{"formula": "SiTiN2F2", "sg": "Cmmm", "case": "on the lattice of SiGeN2F2", "xc": "LDA", "net moment [μB/atom]": 0.00}
{"formula": "Cd1 O2 Zn1", "sg": "P3m1, #156", "xc": "PBE", "remark": "without LO-TO splitting", "top optical phonon [cm-1]": 522}
{"formula": "Ge1 S8 Sn3", "sg": "P2/m, #10", "xc": "LDA", "energy of formation [eV/atom]": -0.45}
{"formula": "Pb1 Si9", "sg": "I-4, #82", "xc": "PBE", "energy of formation [eV/atom]": 0.12}
{"formula": "half-Heusler MgAuSn", "xc": "PET-OMAD-S (machine-learned potential)", "volume [Å³/atom]": 22.0, "experimental value": "volume = 21.95 Å³/atom (diffraction)"}
{"formula": "Al2 Ga1 In3 P6", "sg": "P3m1, #156", "xc": "HSE06@PBE", "computed band gap [eV]": 1.62}
{"formula": "Bi1 Ca2 O6 Ta1", "sg": "P4/mmm, #123", "xc": "PBE", "energy of formation [eV/atom]": -2.13}
{"formula": "rutile vanadium dioxide", "sg": "P42/mnm, #136", "case": "under an applied pressure of 6 GPa", "xc": "AM05", "density of states within about 0.2 eV of the Fermi level [states/eV per atom]": 0.525, "spin polarisation near the Fermi level [%]": 69.24, "largest spin moment on one atom [μB]": 0.984}